Computed values

Ca3Al2S6 (R3) by GGA-PBEsol => G_VRH 11.98 GPa, VRH Young's modulus 31.41 GPa, elastic stiffness coefficient c11 40.78 GPa, elastic stiffness coefficient c12 22.24 GPa, elastic stiffness coefficient c13 15.49 GPa
tetragonal CuAuIn₄ (I422) by PET-MAD-S 1.6 (machine-learned potential) => minimum optical phonon frequency ω_min at the Γ point (imaginary modes negative) 40.23 cm^-1
rhombohedral Se (R-3), at 4 GPa by HSE06+D3 => cell volume per atom 23.3 Å3/atom [experiment: Se (R-3) at ambient pressure: volume 27.51 Å³/atom (diffraction)]
tetragonal YSrNO (P4/mmm) by BLYP (remark: without LO-TO splitting) => highest Γ-point phonon frequency 417 cm^-1